According to DFT-PBEsol, AlK3P2 [C2/c] (remark: doubtful) has a static dielectric constant of 9.1. According to DFT-PBEsol, Li2SiWO6 [R-3] (R-3 configuration, 100% heteroatomic pairs) has a static dielectric constant of 20.7. At the DFT-PBEsol level, CdYAsO [P4/nmm] (remark: doubtful) shows a static dielectric constant of 31.0. At the DFT-PBEsol level, cesium silver bismuth chloride double perovskite shows a static dielectric constant of 13.1. According to DFT-PBEsol, CuCNSe [P6_3mc] has a static dielectric constant of 5.8. According to r2SCAN+D3(BJ)-ATM, C7H4Cl2Se [P2_1/m] (remark: doubtful) has a static dielectric constant of 5.0. At the r2SCAN+D3(BJ) level, Ta2LiNaS4 [P-3m1] shows a static dielectric constant of 12.3. At the DFT-PBEsol level, SnZnRb2Te4 [I-42m] (remark: doubtful) shows a static dielectric constant of 11.9. As measured, AlAs (F-43m) has a static permittivity of 10 (zincblende). According to DFT-PBEsol, cubic aluminum arsenide has a static dielectric constant of 11.5. At the DFT-PBEsol level, AuCsTeSe2 [C2/c] (remark: doubtful) shows a static dielectric constant of 14.2. At the DFT-PBEsol level, Zn2SSe [Cm] shows a static dielectric constant of 9.5. At the DFT-PBEsol level, Ge2SiN4 [Fd-3m] (under biaxial strain of -2.25% in the (001) plane, other dimensions fixed) shows a static dielectric constant of 14.6. As measured, unstrained GeO2 (P42/mnm) has a static permittivity of 14.5 (single crystal, in the basal plane, infrared reflectance). At the DFT-PBEsol level, rutile GeO2 [P42/mnm] (+0.5% uniaxial strain along [100]) shows a static dielectric constant of 14.0. According to DFT-PBEsol, AlOsNbMg [F-43m] (remark: doubtful) has a static dielectric constant of 52.6. According to DFT-PBEsol, LuOH [F-43m] has a static dielectric constant of 15.9. According to DFT-PBEsol, AlGaSc2N4 [I-4] (+3% strain applied along the [110] axis) has a static dielectric constant of 12.0. At the DFT-PBEsol level, AlGaN2 [P3m1] shows a static dielectric constant of 9.4. At the DFT-PBEsol level, LiF2H [R-3m] shows a static dielectric constant of 7.0. When LiBr (Fm-3m) is measured, the static permittivity is 13.25. At the DFT (LDA) level, wurtzite LiBr [P63mc] shows a static dielectric constant of 4.6. At the r2SCAN+D3(BJ)-ATM level, CsNbO3 [R3m] shows a static dielectric constant of 11.3. Experiment gives unstrained LiIO3 (P63) a static permittivity of 6.6 (for longitudinal-wave transducer element). At the DFT-PBEsol level, LiIO3 [P63] (-1% uniaxial strain along [0001]) shows a static dielectric constant of 9.0. According to DFT-PBEsol, Al3GaAs4 [R3m] (under biaxial strain of -2% in the (0001) plane) has a static dielectric constant of 12.2. At the DFT-PBEsol level, CdBeSiO4 [I-4] shows a static dielectric constant of 8.0. At the DFT-PBEsol level, LaSeH [P-6m2] shows a static dielectric constant of 13.2.